DFT results

β-TaON (P21/c) was studied in r²SCAN, where its bulk modulus K equals 292 GPa.

Be2TiO4 (Cmce) was studied in r²SCAN, where its bulk modulus K equals 226 GPa.

Sc4Os3Pb (Im-3m) was studied in PBEsol, where its bulk modulus K equals 154 GPa.

Within r2SCAN+rVV10, Ti5NbSb2 (P-4m2) is found to have a bulk modulus K of 132 GPa.

Within r2SCAN+rVV10, Ca2HfSnN4 (C2/m) is found to have a bulk modulus K of 170 GPa.

Within r²SCAN, YFeCoSi2 (I-4m2) is found to have a bulk modulus K of 122 GPa.

Within r2SCAN+U, CuWO4 (P-1) is found to have a bulk modulus K of 60 GPa. As measured, CuWO4 (triclinic cuproscheelite, P-1) has a bulk modulus of 139 GPa (high-pressure powder x-ray diffraction).

BaLaAg2O4 (P4/mmm) was studied in r²SCAN, where its bulk modulus K equals 106 GPa.

PtPHS (Pc) was studied in r²SCAN, where its bulk modulus K equals 40 GPa.

Within r2SCAN+U, NiCrO4 (Cmcm) is found to have a bulk modulus K of 85 GPa.

Within r²SCAN, LiAg6Au (P4/mmm) is found to have a bulk modulus K of 95 GPa.

Ca4Sb2S (I-42d) was studied in r2SCAN+rVV10, where its bulk modulus K equals 41 GPa.